Simulation summary

## Cs$_{2}$LiYF$_{6}$ [Fm$\bar{3}$m]
hybrid DFT (HSE06) results
volume per atom: 17.5 Å³ per atom

## ZrPS [P4/nmm]
DFT (r2SCAN) results
formation enthalpy: -1.41 eV/atom

## ZnSb$_{2}$O$_{6}$ [P$\bar{3}$1m]
hybrid DFT (HSE06) results
formation enthalpy: -1.38 eV/atom

## Tc$_{2}$OsRh$_{2}$ [R3m]
DFT (r2SCAN) results
formation enthalpy: -0.09 eV/atom

## B$_{36}$O$_{5}$ [Cm]
hybrid DFT (HSE06) results
computed VBM–CBM gap: 3.46 eV

## ordered SrCd$_{0.5}$Zn$_{1.5}$ [Imm2]
DFT (r2SCAN) results
formation enthalpy: -0.26 eV/atom

## K$_{6}$AsI$_{3}$ [P$\bar{3}$1c]
DFT (PBE) results
magnetic moment per atom: 0.00 μB/atom

## double perovskite LiLa$_{2}$SbO$_{6}$
r2SCANh results
computed E$_{g}$^dir: 6.25 eV
computed band gap with SOC: 5.97 eV
density ρ: 6.53 g/cm^3
energy relative to competing phases: -13 meV atom⁻¹

## LiLuGe [P63/mmc]
DFT (r2SCAN) results
density ρ: 7.56 g/cm^3
atomisation energy per atom: 3.99 eV/atom
Fermi-level density of states: 0.15 per eV per atom

## MnTiO3 [R3c], start: HSE06
G₀W₀@HSE06 results
HSE06+G0W0 band gap: 3.98 eV
minimum direct quasiparticle gap within a single spin channel (G_0W_0, HSE06 starting point): 3.99 eV
splitting between majority- and minority-spin conduction band edges in HSE06-based G0W0: 0.00 eV
valence band edge spin splitting (HSE06+G0W0): 0.00 eV

## ThOF$_{2}$ [I4$_{1}$/amd]
r2SCAN+rVV10 results
volume per atom: 14.0 Å³ per atom

## ScMnBe [P4$_{1}$22]
DFT (r2SCAN) results
maximum local magnetic moment: 3.36 μB
magnetic polarization J: 0.00 T
magnitude of the spin polarisation P at the Fermi energy: 0.0 %
energy by which FM order is favored over the best competing order: -205.5 meV per magnetic atom

## InP
HSEsol results
volume per atom: 25.1 Å³ per atom
lab value: volume = 25.03 Å³/atom (diffraction)

## Rb$_{2}$Yb$_{2}$Pt$_{7}$ [P$\bar{3}$m1]
DFT (r2SCAN) results
computed VBM–CBM gap: 0.00 eV

## KNaOs$_{2}$O$_{6}$ [Imma]
DFT (r2SCAN) results
maximum local magnetic moment: 1.17 μB
magnetic polarization J: 0.01 T
magnitude of the spin polarisation P at the Fermi energy: 27 %

## Na$_{2}$CdPb [Cmcm]
DFT (r2SCAN) results
magnetic moment per atom: 0.00 μB/atom